DFT results

Formula & Space group & System & Theory & Remark & Result & measured \\
\hline
Os4GeSi3 & R3 & - & DFT-PBEsol & - & atomic volume 13.6 Å³/atom & - \\
trigonal copper indium diselenide & P3m1 & -1% isotropic strain within the (0001) plane & DFT-PBEsol & - & atomic volume 23.8 Å³/atom & unstrained CuInSe2 (I-42d): volume 24.24 Å³/atom (diffraction) \\
SnSeTe & - & sheet, constrained to the WSeTe lattice & DFT-PBEsol & - & average distance from each atom to its closest neighbor 2.815 Å; thickness d from the bottommost to the topmost atom 5.443 Å; mean Sn-site bond distance (CN = 6) 3.150 Å & - \\
In4Al2P3N3 & Cm & - & PET-OMat-S (machine-learned potential) & without LO-TO splitting & highest-frequency Γ mode without LO–TO splitting 498 cm-1 & - \\
ordered PbS$_{0.5}$Se$_{0.5}$ & - & sheet, strained +1.5% along both in-plane axes & WC+SOC & - & computed smallest direct gap 1.087 eV & - \\
Mn2AsCl & P4mm & +2.4% biaxial strain in the (001) plane & rev-vdW-DF2 & doubtful & density of states within about 0.4 eV of the Fermi energy 0.315 states/eV per atom & - \\
orthorhombic ordered Mg$_{0.5}$Zn$_{0.5}$O & Pmn2$_1$ & -2.4% [001] uniaxial strain & DFT-PBE & - & longest O–neighbour distance in the first coordination sphere 2.006 Å; average transverse strain 0.759 % & - \\
trigonal AgInBr$_2$ & P-3m1 & - & MACE-MPA-0 (machine-learned potential) & - & atomic volume 30.7 Å³/atom & - \\
GeTaCSn & Pmm2 & - & DFT-PBEsol & - & formation enthalpy 0.59 eV/atom & - \\
CuAu-ordered Ga$_{0.5}$Al$_{0.5}$N & - & -1.5% isotropic strain within the (110) plane & GW (G0W0 from PBE) & - & computed band gap 4.13 eV & - \\
orthorhombic CoZn$_2$Te$_3$ & Imm2 & - & MACE-MPA-0 (machine-learned potential) & - & incompressibility 43 GPa & - \\
tetragonal BaPbTi$_2$O$_6$ & P4/mmm & - & DFT-PBE & - & atomic volume 12.8 Å³/atom & - \\